tetragonal Rh$_2$CuO$_4$ by HSE06 -> volume per atom 10.7 Å3/atom [experiment: volume 10.76 Å³/atom (295 K, diffraction)]
Au$_{16}$Pd$_{40}$Ta$_8$C (space group P4mm, no. 99), non-spin-polarized by r2SCAN -> volume per atom 15.7 Å3/atom
Ti$_2$SrRaO$_6$ (space group P4/mmm, no. 123) by HSE06 -> calculated band-gap energy 3.28 eV
Zr3N2 (space group R-3m) by r2SCAN -> E$_{form}$ -1.59 eV atom⁻¹